Calculated properties

With HSE06, we obtain for substitutional Zn on the Cu site (Zn(Cu)) in elpasolite Rb2NaCuF6 (1 in 4) a calculated widest gap near the Fermi level of 4.905 eV, a calculated gap between filled and empty levels of 1.016 eV, a net spin moment of the cell of 7 μB and a largest spin moment on one atom of 1.211 μB.
Calculations on substitutional Se on the W site (Se(W)) in wolframite-type magnesium tungstate (1 in 8) with HSE06 yield a calculated widest gap near the Fermi level of 4.382 eV and a calculated gap between filled and empty levels of 4.382 eV. Experimentally, MgWO4 (P2/c) has an optical gap of 4.17 eV (at an unstated temperature, by ultraviolet–visible spectroscopy, on a sample made by solid-state reaction).
Calculations on substitutional As on the Cu site (As(Cu)) in chalcopyrite copper aluminum diselenide (25% As) with r²SCAN+SOC yield a calculated widest gap near the Fermi level of 0.877 eV and a calculated gap between filled and empty levels of 0.877 eV. Measurements on undoped CuAlSe2 (chalcopyrite, I-42d) find a band gap of 2.65 eV (110 K).
With TM, we obtain for SnGeSi8 (P1) a calculated widest gap near the Fermi level of 0.289 eV and a calculated gap between filled and empty levels of 0.289 eV.
With LDA, we obtain for substitutional Sb on the Pb site (Sb(Pb)) in Pb2Bi2Se5 (P-3m1) (1 in 8) a calculated widest gap near the Fermi level of 0.284 eV and a calculated gap between filled and empty levels of 0.000 eV.
With LDA, we obtain for WMoS3Se (P-3m1) a calculated widest gap near the Fermi level of 0.529 eV and a calculated gap between filled and empty levels of 0.529 eV.
Calculations on KCuH2 (C2/m) with HSE06 yield a calculated widest gap near the Fermi level of 2.240 eV and a calculated gap between filled and empty levels of 2.240 eV.
With r2SCAN, we obtain for substitutional In on the Ga site (In(Ga)) (next to 3 As and 1 Sb) in Ga5Al2As3Sb4 (Imm2) (1 in 10) a calculated widest gap near the Fermi level of 0.372 eV and a calculated gap between filled and empty levels of 0.372 eV.
Calculations on a neutral O vacancy (V(O)) (site 1 of 4) in HfTiGe2O8 (Imm2) (24-atom cell) with LC-ωPBE yield a calculated widest gap near the Fermi level of 6.282 eV and a calculated gap between filled and empty levels of 6.282 eV.
Calculations on substitutional N on the O site (N(O)) (site 1 of 3) in K2S2O5 (P2_1/m) (1 in 20) with HSE06 yield a calculated widest gap near the Fermi level of 2.421 eV, a calculated gap between filled and empty levels of 1.918 eV, a net spin moment of the cell of 1 μB and a largest spin moment on one atom of 0.129 μB.
With HSE06, we obtain for a neutral Zn vacancy in Li2MgZnN2 (R3m) (24-atom cell) a calculated widest gap near the Fermi level of 2.809 eV and a calculated gap between filled and empty levels of 0.000 eV.
Calculations on substitutional Al on the Pt site (Al(Pt)) in SnPtS3Se (C2/m) (1 in 8) with HSE06 yield a calculated widest gap near the Fermi level of 1.553 eV and a calculated gap between filled and empty levels of 0.000 eV.
Calculations on substitutional I on the Se site (I(Se)) (site 4 of 4) in yttrium fluoroselenide (YSeF) (P2_1/m) (1 in 16) with HSE06 yield a calculated widest gap near the Fermi level of 2.965 eV and a calculated gap between filled and empty levels of 0.000 eV.
With SCAN+rVV10, we obtain for silica (SiO2) (Ibam) a calculated widest gap near the Fermi level of 6.171 eV and a calculated gap between filled and empty levels of 6.171 eV. In the lab, SiO2 (α-quartz, P3121) shows a band gap of 8.9 eV.
Calculations on a neutral Cs-on-Tl antisite defect (Cs(Tl)) in CsTlBr2 (R-3m) (28-atom cell) with r2SCAN yield a calculated widest gap near the Fermi level of 3.794 eV and a calculated gap between filled and empty levels of 3.794 eV.
With CAM-B3LYP, we obtain for In substituting for Pd in K2PdF3Cl (Amm2) (1 in 4) a calculated widest gap near the Fermi level of 6.038 eV, a calculated gap between filled and empty levels of 6.038 eV, a net spin moment of the cell of 1 μB and a largest spin moment on one atom of 0.825 μB.